First-principles data

* AgInSeTe (R3m): LDA density of states N(E) averaged over approximately E_F ± 0.2 eV 0.074 states/eV per atom
* CdO (Fm-3m): r²SCAN atomic volume 13 Å³ per atom [observed: volume = 12.95 Å³/atom (diffraction)]
* SrGeTeO6 (#149): HLE17 calculated band gap 3.7 eV
* MgZn2S2Te (#156): mBJ m_h* (harmonic average over directions) 0.394 m_e
* CaMg5Se6 (Cm): r²SCAN+rVV10 (remark: doubtful: it includes the strain energy of another functional's geometry) ΔE_f -1.5 eV per atom
* AuAg2Zn (P4/mmm): GGA-PBEsol electron-phonon resistivity at 300 K 6 μΩ cm
* Ca2HfVSb4 (#10), with the lattice vectors of Ca2HfZrSb4: HSE density of states N(E) averaged over approximately E_F ± 0.2 eV 0.244 states/eV per atom, electron spin polarization in an energy window around E_F 14.91 %, highest spin moment of any atom 2.229 μ_B
* ScGaN2 (#166), +2% uniaxial deformation along [0001]: r²SCAN+rVV10 strain energy 5.363 meV atom⁻¹, uniaxial stress (tension positive) 8.337 GPa
* K2GeH6 (#225): r²SCAN0 calculated band gap 2.9 eV
* BeO (F-43m), -3% biaxial strain in the (001) plane: HSE06+BSE binding energy of the first direct exciton 0.639 eV, E_opt (first bright exciton) 9.068 eV, n at 589 nm including e–h interaction 1.820 [observed: unstrained BeO (hexagonal, P63mc): refractive index = 1.72 (at 589 nm); unstrained BeO (wurtzite, P63mc): exciton binding energy = 175 meV]
* Ag2RhCu (#99), with the lattice vectors of Ir2RhCu: GGA-PBEsol density of states N(E) averaged over approximately E_F ± 0.2 eV 0.919 states/eV per atom, average electron speed at the Fermi level 3.278 10⁵ m/s, intraband plasma frequency ω_p (isotropic average) 5.256 eV, bare in-plane plasma frequency ω_p,ab 5.668 eV, free-carrier plasma energy in the c direction 4.312 eV, direction-averaged ρλ 8.645 10⁻¹⁶ Ω m²
* LaZrPb (#129): r²SCAN+SOC density of states N(E) averaged over approximately E_F ± 0.4 eV 1.078 states/eV per atom
* SrIrZnGa (R3m): PET-OMat-S (machine-learned potential) (remark: without LO-TO splitting) highest Γ-point phonon frequency 215 cm^-1
* magnesium germanium nitride (MgGeN2) (#166), +1% [11-20] uniaxial strain, lateral dimensions fixed: GGA-PBEsol calculated smallest direct gap 2.755 eV [observed: MgGeN2 (Pna21): band gap = 4.28 eV (film, optical transmittance)]
* CuGaAl (#107): GGA-PBEsol (remark: doubtful: two programs disagree under PBEsol) total energy with respect to the F-43m structure 100.6 meV atom⁻¹
* Ru4GeSi (P4/mmm): WC density of states N(E) averaged over approximately E_F ± 0.2 eV 1.307 states/eV per atom
* AgAuSn8 (#21): optB88-vdW calculated band gap 0.0 eV
* Pd6InSb (P-6m2): GGA-PBEsol density of states N(E) averaged over approximately E_F ± 0.2 eV 0.381 states/eV per atom, shear modulus (VRH average) 48.01 GPa, modulus of elasticity (Hill average) 132.1 GPa, c11 261.5 GPa, c12 138.0 GPa, c13 127.1 GPa
* KNaLiAlH6 (#216): r²SCAN ρ_calc 1.575 g/cm3, nearest-neighbor distance averaged over all atoms 1.968 Å, lattice constant a 7.550 Å, mean separation ⟨d⟩ between potassium and its 12 closest neighbors 2.672 Å, mean separation ⟨d⟩ between sodium and its 12 closest neighbors 2.672 Å
* LaY2Cu (#99): WC atomic volume 27 Å³ per atom
* silicon carbide (SiC) (#44), biaxial ε_∥ = -0.8%, (100) plane: GFN1-xTB (tight binding) strain energy 2.163 meV atom⁻¹, average of the two in-plane principal stresses (tension taken as positive) -3.772 GPa
* ScZnPO (P4/nmm): GGA-PBEsol conduction-band effective mass 1.28 m_e
* BeZn4SeTe4 (Imm2), -0.75% biaxial strain in the (001) plane: DD-r²SCANH+SOC calculated band gap 2.5 eV
* zinc-blende gallium arsenide: r²SCAN atomic volume 23 Å³ per atom [observed: volume = 22.59 Å³/atom (diffraction)]
* Hf2ZnCu (P4/mmm): GGA-PBEsol atomic volume 17 Å³ per atom
* Ba2PbGe (C2): PET-OMat-S (machine-learned potential) atomic volume 39 Å³ per atom
* PdNi3Si4 (#38), +2% biaxial (100) strain at constant perpendicular cell length: GGA-PBEsol electron-phonon mass enhancement parameter λ 0.284, electron mean free path at 300 K 10.84 nm
* Ca2MgSe3 (P-3m1): LDA (remark: without LO-TO splitting) highest Γ-point phonon frequency 299 cm^-1
* Sc2HfInC (#123), +1% uniaxial deformation along [110]: TASK calculated band gap 0.0 eV
* HgGa4P4Se (#160), biaxial ε_∥ = -0.75%, (0001) plane: PET-MAD-S 1.6 (machine-learned potential) atomic volume 21 Å³ per atom
* CdAl2 (#225): LAK density of states N(E) averaged over approximately E_F ± 0.2 eV 0.286 states/eV per atom, average electron speed at the Fermi level 11.34 10⁵ m/s
* WVS2Se2 (#187): r²SCAN+D3(BJ) ΔE_f -0.9 eV per atom